Crystal  Space group  Theory  Result  measured
CsIO3  Pmn21  HSE06  calculated band gap 4.23 eV  CsIO3 (R3m): band gap 4.2 eV (powder)
YLaCa2Te4  P2/m  r²SCAN+rVV10  reflectance (450 nm) 21 %; reflectance (550 nm) 14 %; reflectance (633 nm) 12 %; reflectance (650 nm) 11 %  -
Ca6PN2Br3  C2/m  r²SCAN  mean electron effective mass 0.65 electron masses  -
TlRa2Cu2CmO7  Pmm2  r²SCAN+U  electrons per atom (filled shells, Cm 6d) 1.2; band centre from the valence band top (filled shells, Cm 6d) -3.90 eV; electrons per atom (filled shells, Cm 5f) 7.1; band centre from the valence band top (filled shells, Cm 5f) -1.30 eV; electrons per atom (filled shells, O 2p) 5.1; band centre from the valence band top (filled shells, O 2p) -2.63 eV  -
PdIr2Mg8  Immm  r²SCAN  bulk modulus 79 GPa  -
Pt2Fe  I4/mmm  r²SCAN  magnetisation 1.05 T; spin polarisation at Fermi level -41 %  -
Ni4CaSi6  I-42m  r²SCAN  mean interband ε2 from 800 to 2500 nm 33  -
AlMgKH6  P312  r²SCAN shifted to the HSE06 gap  refractive index at long wavelengths 1.68; electronic permittivity 2.81; refractive index at 589 nm 1.71; birefringence at long wavelengths 0.052; birefringence at 589 nm 0.061; Abbe number 28  -
LaRhTl  P-62m  r²SCAN  permittivity at 633 nm (ε1) 2.6; permittivity at 633 nm (ε2) 20  -
ZnRhTi2  P4/mmm  r²SCAN  interband ε2 (3 eV) 13; interband ε2 (5 eV) 9.4  -
In2Ca3P4  C2/c  r²SCAN  bulk over shear modulus 1.75; longitudinal sound speed 4.84 km/s; transverse sound speed 2.75 km/s; mean sound speed 3.06 km/s; Debye temperature 311 K; minimum lattice thermal conductivity 0.67 W/(m K)  -
HfY2O5  P21/c  r²SCAN  calculated band gap 4.67 eV  -